Computed values

zirconium tantalum silicide ZrTaSi (I4/mmm, no. 139), shear strain of +1.5% between the [001] and [100] directions; HSE06; calculated band gap 0.00 eV
In4P3Sb (Amm2, no. 38), ε_biax = +1.5% in the (100) plane; PBEsol; calculated band gap 0.00 eV
CdMgSTe (R3m, no. 160), ε_biax = -1% in the (0001) plane; DD-r2SCANH; calculated band gap 1.97 eV
molybdenum mononitride (P6_3/mmc, no. 194), ε_biax = -2.4% in the (10-10) plane; HSE06; calculated band gap 0.00 eV [lab value: unstrained MoN (P63mc): band gap 0 eV (a metal, no gap)]
Pt2MgGa (P4/mmm); HISS+SOC; calculated band gap 0.00 eV
Y2GaTe (R-3m); PBEsol; calculated band gap 0.00 eV
strontium scandium niobium oxide Sr2ScNbO6 (C2/m, no. 12); HISS; calculated band gap 5.27 eV
lanthanum platinum antimonide LaPtSb (F-43m, no. 216); HSE06; calculated band gap 1.05 eV
rutile iridium oxide, uniaxial strain ∥ [001]: +3%; optB88-vdW; calculated band gap 0.00 eV [lab value: unstrained IrO2 (rutile, P42/mnm): band gap 0 eV (metallic, no gap)]
barium aluminate (C2, no. 5), uniaxial strain ∥ [001]: -3.6%; PBEsol; calculated band gap 4.24 eV [lab value: unstrained BaAl2O4 (P63): band gap 5.8 eV (approximate)]
Rh2ZnGe (P4/mmm); PBEsol+DMFT; calculated band gap 0.00 eV
GaIn2Te2Se (P-3m1, no. 164), ε_biax = -1.5% in the (11-20) plane; r2SCAN+SOC; calculated band gap 0.00 eV